DFT results

revTPSS predicts that 3C-SiC (-2.4% (001) biaxial strain) has a computed band gap of 0.9 eV. Experiment gives unstrained SiC (3C, F-43m) a band gap of 2.4 eV (300 K).
DFT (LDA) predicts that AuGa (P213, no. 198) has a computed band gap of 0.0 eV. In experiments on AuGa (Pnma), the band gap is 0 eV (a metal, no gap).
GW (G0W0 from PBEsol) gives CdTe (-1.5% (110) biaxial strain, out-of-plane dimension fixed) a computed band gap of 1.4 eV. When unstrained CdTe (F-43m) is measured, the band gap is 1.45 eV (bulk).
DFT-PBE gives delafossite LaCuO2 (R-3m) (at 16 GPa) a computed band gap of 2.4 eV.
HSE06@PBE gives rhombohedral KNbO3 (R3m) (+1% uniaxial strain along [0001]) a computed band gap of 4.0 eV.
PBE0 gives BN (P-6m2, no. 187) (at a pressure of 3 GPa) a computed band gap of 6.4 eV. In experiments on BN (P-6m2) at ambient pressure, the optical gap is 6.04 eV (deep-UV cryogenic micro-photoluminescence of the exciton).
SCAN gives rutile SnO2 (P42/mnm, no. 136) a computed band gap of 1.7 eV. In experiments on it, the band gap is 3.54 eV (tetragonal, 300 K).
RPBE gives palladinite (PdO) (at a pressure of 15 GPa) a computed band gap of 0.0 eV. Experimentally, PdO (P42/mmc) at ambient pressure has a band gap of 1.0 eV.
TASK predicts that CaCd2Sb2 (P-3m1) has a computed band gap of 0.9 eV.
PW91 predicts that GaAs has a computed band gap of 0.4 eV. When it is measured, the band gap is 1.4 eV (zincblende).
DFT-PBEsol gives Zr3Al (Pm-3m) (at 6 GPa) a computed band gap of 0.0 eV. As measured, Zr3Al (Pm-3m) at ambient pressure has a band gap of 0 eV (a metal, no gap).
DFT-PBEsol predicts that Ba2N (R-3m, no. 166) (+1% (0001) biaxial strain) has a computed band gap of 0.0 eV. Experimentally, unstrained Ba2N (R-3m) has a band gap of 0 eV (metallic, no gap).
DFT-PBEsol predicts that antifluorite Li2Se (under uniaxial strain of -1.6% in the [001] direction) has a computed band gap of 2.7 eV.
DFT-PBEsol predicts that ZrCu2In (Fm-3m) has a computed band gap of 0.0 eV.
DFT-PBEsol predicts that BaAu2 (P6/mmm) (+1% biaxial strain in the (10-10) plane, other dimensions held) has a computed band gap of 0.0 eV.
DFT-PBE gives OsS2 (P42/mnm, no. 136) a computed band gap of 0.0 eV. Measurements on OsS2 (Pa-3) find an optical gap of 2.0 eV (298 K).